{"formula": "AlB2-type CrB2", "case": "(0001) plane strained biaxially by +1%", "xc": "HSE", "density of states within about 0.2 eV of the Fermi level [states/eV per atom]": 0.175, "spin polarisation near the Fermi level [%]": 7.13, "largest spin moment on one atom [μB]": 2.484, "measured": "unstrained CrB2 (hexagonal C32 (AlB2-type), P6/mmm): ordered moment = 0.5 μB (single crystal, for Cr, neutron scattering)"}
{"formula": "monoclinic Y6As2SbBi3", "sg": "C2/m", "case": "ε_[100] = -3%, uniaxial", "xc": "MS1", "calculated band gap [eV]": 0.0}
{"formula": "trigonal Sn3Se2Te", "sg": "P-3m1", "case": "cell parameters taken from Ge3Se2Te", "xc": "rev-vdW-DF2", "mean distance to the nearest neighbour [Å]": 2.884, "mean distance from the Sn site to its first shell of neighbours [Å]": 2.896}
{"formula": "Hf4TaN4", "sg": "I4/m", "xc": "optB88-vdW", "energy of formation [eV per atom]": -1.8}
{"formula": "monoclinic Sc2LuMg3N3O3", "sg": "C2/m", "xc": "GGA-PBEsol", "hole mass (harmonic mean over directions) [m_e]": 0.253, "shear modulus (Hill average) [GPa]": 136.6, "Young's modulus (Hill average) [GPa]": 326.0, "Poisson's ratio (Hill average)": 0.194, "longitudinal speed of sound in a polycrystal [km/s]": 8.131}
{"formula": "orthorhombic InNi2", "sg": "Pnma", "xc": "GGA-PBEsol", "density of states within about 0.4 eV of the Fermi level [states/eV per atom]": 0.760}
{"formula": "hexagonal Co2BaGe", "sg": "P63/mmc", "xc": "PBEsol+SOC", "density of states within about 0.2 eV of the Fermi level [states/eV per atom]": 1.158, "largest spin moment on one atom [μB]": 1.328, "largest orbital moment on one atom, in size [μB]": 0.056}
{"formula": "tetragonal AuFe2Sc3", "sg": "P4/mmm", "xc": "PBEsol+DMFT", "largest lasting moment of a d shell in the paramagnet [μB]": 0.324, "largest instantaneous moment of a d shell [μB]": 1.695, "mass enhancement of the quasiparticles": 1.345}